DFT results

In experiments on bulk SiO2 (P42/mnm), the optical gap is 8.75 eV (single crystal, 290 K, optical absorption threshold). With PBE0@PBE, we obtain for the (100) facet of rutile-type SiO2 (8.5 Å thick film) a calculated bandgap of 7.27 eV. As measured, BaZrO3 (Pm-3m) has a band gap of 4.8 eV (cubic perovskite, powder, UV-visible spectroscopy). Calculations on cubic perovskite BaZrO3 with PBE+U yield a calculated bandgap of 3.13 eV. With GGA-PBEsol, we obtain for InGaCdO4 (Cm) a calculated bandgap of 0.65 eV. When GaP (F-43m) is measured, the band gap is 2.3 eV (p-type). Calculations on zinc-blende GaP (F-43m) with WC yield a calculated bandgap of 1.51 eV. As measured, bulk Pd0.5Co0.5 (alloy) has a band gap of 0 eV (metallic, no gap). With GGA-PBEsol, we obtain for the (10-10) facet of CoPd (P6_3/mmc) (9.2 Å thick film) a calculated bandgap of 0.00 eV. With GGA-PBEsol, we obtain for CdZnW2O8 (P2) a calculated bandgap of 2.88 eV. In experiments on bulk SiC (4H, P63mc), the band gap is 3.23 eV (indirect). With optB88-vdW, we obtain for the (11-20) facet of SiC (P3m1) (7.7 Å thick film) a calculated bandgap of 0.00 eV. When WTe2 (6-layer polytype, Pmn21) is measured, the band gap is 0.03 eV (film, doped, 2 layers, 10 K, ARPES). With optB88-vdW, we obtain for a sheet of 2H-WTe2 (P63/mmc) (3 layers) a calculated bandgap of 0.94 eV.